Al2ZnPdSc4 in No. 166, neutral Sc antisite on the Zn site, supercell size: 32 atoms, reference: pure elements by r²SCAN => ΔE_f 1.2 eV
Al3Ru2 in No. 139, Co on the Ru site, 1/10 substitution by r²SCAN => substitution energy 0.8 eV
Al5As2Sb3 in Cm, neutral Al vacancy (site 5 of 5), 70-atom cell by r²SCAN => mean outward NN displacement Δr around the defect -0.236 angstrom, max. displacement of host atoms 0.488 angstrom
Rh3CeB2 in No. 191, neutral vacant Ce site, supercell size: 36 atoms, reference: pure elements by PET-OMat-S (machine-learned potential) => ΔE_f 2.8 eV
SnZn2Mg3 in No. 123 by PET-MAD-S 1.6 (machine-learned potential) => incompressibility 48 GPa
ZnAg2SiSe2Te2 in No. 42 by HSE06 => density 5.502 g/cm^3, average nearest-neighbour interatomic distance 2.480 angstrom, lattice parameter along the a axis 8.145 angstrom, unit-cell edge length b 8.449 angstrom, cell parameter along the c axis 12.67 angstrom, average nearest-neighbor distance around Ag (CN = 4) 2.718 angstrom
MoO2, (111) slab, approximately 8 Å thick, with Se on the outermost O sites by MGGAC => average DOS within approximately ±0.2 eV of the Fermi level 0.484 states/eV per atom, spin polarization ratio near the Fermi energy 3.72 %, maximum atom-resolved spin moment 1.723 Bohr magnetons
Hf2Ti2Ni4Si3Ge in Cm by PBEsol (remark: doubtful) => CBM effective mass 0.73 mₑ
Ga2In2Ti2Ca in No. 44 by r2SCAN+SOC => average DOS within approximately ±0.4 eV of the Fermi level 0.731 states/eV per atom, mixing energy relative to CaTi2Ga4 and CaTi2In4 in the I4/mmm structure 33.95 meV per atom
ilmenite-type MgGeO3 in R-3, (10-11) surface, 16.4 Å film by HSE06 => computed E_g 4.3 eV; vs experimental value: bulk MgGeO3 (Pbca): optical gap = 5.68 eV (polycrystal, 295 K, diffuse reflectance)
Bi5SbSe2Te7 in No. 8, 2D slab, thickness 1 layer by PET-OMat-S+D3(BJ) (machine-learned potential) => cleaving energy 0.4 J m⁻²
ordered Fe3Sn0.5Si0.5 in No. 123, Sb on the Sn site, 1/4 substitution by LDA (remark: doubtful: it includes the strain energy of another functional's geometry) => substitution energy 0.0 eV
lanarkite-type MoPb2O5, W on the Mo site, with 16.7% tungsten by r²SCAN => computed widest band gap in the vicinity of the Fermi level 3.150 eV, computed energy gap between occupied and unoccupied states 3.150 eV; vs experimental value: undoped MoPb2O5 (C2/m): band gap = 4.25 eV (single crystal, optical absorption edge)
HgCd6Se3Te4 in No. 44, Sb on the Te site (site 1 of 4), 1/8 substitution by MACE-MPA-0 (machine-learned potential) => substitution energy 1.2 eV
MgHg2Zn3Te6 in Cm, As substituting for Te (next to 3 Hg and 1 Zn), 16.7% As by PBEsol => lattice parameter along the a axis 22.77 angstrom, unit-cell edge length b 4.316 angstrom, cell parameter along the c axis 7.257 angstrom, ⟨d⟩ from the doped site to its 4 NNs 2.541 angstrom, relative change in mean atomic volume -4.108 %
Mn2TiO6(10-10) surface in No. 162, film thickness 12.4 Å by PBEsol+U (remark: not the ground state; doubtful: it includes the strain energy of another functional's geometry) => surface energy per unit area 2.2 J m⁻²
PdCaSi in No. 14, Co on the Pd site, 1/8 substitution by PET-OMat-S (machine-learned potential) => substitution energy 1.2 eV
MgAlGaO4 in Cm by HSE06 (remark: doubtful: it includes the strain energy of another functional's geometry) => mixing energy relative to MgAl2O4 and MgGa2O4 in the R3m structure -14.26 meV per atom
V3PtN in Pm-3m, H substituting for N, 1 in 7 by HSE06 => average DOS within approximately ±0.4 eV of the Fermi level 0.604 states/eV per atom
SnGe2As4 in P-42m by revPBE0 => computed widest band gap in the vicinity of the Fermi level 1.260 eV, computed energy gap between occupied and unoccupied states 1.260 eV
RuFe2CrTa2 in No. 12 by LDA => average DOS within approximately ±0.4 eV of the Fermi level 1.235 states/eV per atom, spin polarization ratio near the Fermi energy -7.08 %, maximum atom-resolved spin moment 0.532 Bohr magnetons
TiPdSi in Pnma, In substituting for Si, 1 in 8 by mBEEF => computed energy gap between occupied and unoccupied states 0.000 eV
Ba3Mg4Zn4 in I-42m, Sr substituting for Ba, 1 in 9 by r²SCAN => average DOS within approximately ±0.4 eV of the Fermi level 0.764 states/eV per atom
Sn3ZnO4 in Amm2, sheet, 2 layers by HSE06+D3 (remark: doubtful) => E_vac − E_VBM 4.6 eV